Computed values

B1 AlAs was studied in GFN1-xTB (tight binding), where its Voigt–Reuss–Hill shear modulus equals 32.44 GPa, its VRH Young's modulus equals 87.06 GPa, its stiffness matrix element C11 equals 200.4 GPa, its stiffness matrix element C12 equals 37.43 GPa, its stiffness matrix element C44 equals 15.53 GPa and its polycrystalline Poisson's ratio ν (Hill average) equals 0.342. In experiments on AlAs (F-43m), the shear modulus is 42.4 GPa and the Young's modulus is 116 GPa. In experiments on AlAs (zincblende, F-43m), the Poisson's ratio is 0.3.
Mg3CaF8 [Pm-3m] was studied in WC (remark: doubtful: it includes the strain energy of another functional's geometry), where its CaF2–MgF2 mixing energy (Fm-3m endmembers as reference) equals 33.44 meV/atom.
Within PBE+D3(BJ), the (001) surface plane of rock-salt InAs [Fm-3m] (8.6 Å film) is found to have a work function Φ of 4.70 eV. Experiment gives InAs (F-43m) a work function of 4.55 eV (300 K, photoelectric emission).
Within GGA-PBE, Cd4ZnTe5 [Imm2] (remark: without LO-TO splitting) is found to have a highest optical phonon frequency at Γ of 163 cm-1.
CuPtAl6 [P4/mmm] was studied in GGA-PBEsol, where its computed band-gap energy equals 0.00 eV.
The neutral Cl vacancy (V_Cl) in Na3ClI2 [P-3m1] (24-atom cell) was studied in LDA (remark: doubtful: the moment doesn't fit the electron count, so bands are partly filled on this k-mesh), where its net spin magnetic moment per cell equals 0.559 Bohr magnetons and its max. atomic spin moment ms equals 0.073 Bohr magnetons.
The (11-20) surface of Zn2AsBr [R3m] (10.1 Å film) was studied in r2SCAN+rVV10, where its surface formation energy equals 0.37 J/m2.
A neutral F interstitial defect (F_i) in wurtzite ZnS [P6_3mc] (36-atom cell, Zn-rich) was studied in GGA-PBE, where its formation energy equals -0.60 eV.
Within vdW-DF-cx, β-TaNO [P2_1/c] is found to have a computed smallest valence-to-conduction band gap at the same k-point of 2.085 eV. In experiments on it, the smallest direct gap is 2.67 eV (powder, optical).
Sb substituting for S (Sb_S) (site 2 of 2) in Mo2SSe3 [P3m1] (1 in 6) was studied in optB88-vdW (remark: doubtful), where its net spin magnetic moment per cell equals 0.005 Bohr magnetons and its max. atomic spin moment ms equals 0.001 Bohr magnetons.
Within GGA-PBE, In substituting for Sn (In_Sn) (site 2 of 2) in Sn3Zn2HgP6 [P-4m2] (1 in 6) is found to have an a of 4.069 Å, a lattice parameter c of 17.54 Å, an average distance from the dopant site to its 4 nearest neighbors of 2.566 Å and a ΔV/V (per-atom volumes) of -0.144 %.
The (11-20) surface plane of alpha-NaFeO2-type HfSrN2 (8.2 Å film) was studied in HSE06@PBE, where its computed smallest valence-to-conduction band gap at the same k-point equals 1.480 eV.
Within GGA-PBE, Rb2O [R-3m] is found to have a volume of 34.6 Å3/atom. In the lab, Rb2O (Fm-3m) shows a volume of 25.52 Å³/atom (diffraction).
Within MACE-MPA-0 (machine-learned potential), a neutral monovacancy (V_Rh) (site 2 of 2) in Rh [P6_3/mmc] (36-atom cell, from the pure elements) is found to have a formation energy of 1.79 eV.
Within GGA-PBEsol, a neutral Sn antisite on the Ge site (Sn_Ge) in SnGeO4 [Pnc2] (24-atom cell, from the pure elements) is found to have a formation energy of 0.12 eV.
The neutral Ac vacancy (V_Ac) in InAc3 [P6_3/mmc] (24-atom cell, Ac-rich) was studied in GGA-PBEsol, where its formation energy equals 0.86 eV.